First-principles data

C15 HfV2 (space group Fd-3m) by PET-MAD-S 1.6 (machine-learned potential) -> atomic volume 16 Å3/atom; vs lab value: volume 16.97 Å³/atom (diffraction)
ordered Ga0.5Al0.5P (space group P-4m2, #115) by rSCAN -> atomic volume 20 Å3/atom
Ag2PdO2 (space group Immm, #71) by MACE-MPA-0 (machine-learned potential) -> atomic volume 14 Å3/atom; vs lab value: volume 13.56 Å³/atom (diffraction)
ordered Hf0.5Ti0.5TaSi2 (space group Pmmm, #47), at 15 GPa by PET-OMat-S (machine-learned potential) -> atomic volume 15 Å3/atom
ordered K3Ta0.5Nb0.5O8 (space group C2, #5) by SevenNet-l3i5 (machine-learned potential) -> atomic volume 16 Å3/atom
TaFe2 (space group Fd-3m, #227) by DFT (PBEsol) -> atomic volume 13 Å3/atom
Ta5NbC6 (space group C2/m), +1.6% uniaxial strain along [100] by DFT (PBEsol) -> atomic volume 11 Å3/atom
Mg6S3Te2Se (space group P31m, #157) by DFT (PBE) -> atomic volume 27 Å3/atom
LiAg2Al (space group Fm-3m, #225) by DFT (PBEsol) -> atomic volume 15 Å3/atom; vs lab value: volume 15.74 Å³/atom (diffraction)
B2PN (space group P-4m2, #115), -1.6% biaxial strain in the (001) plane by DFT (PBEsol) -> atomic volume 8 Å3/atom
SnGe2O6 (space group C222, #21) by DFT (PBE) -> atomic volume 19 Å3/atom
hafnium trichloride (space group P-31m, #162) by rev-vdW-DF2 -> atomic volume 23 Å3/atom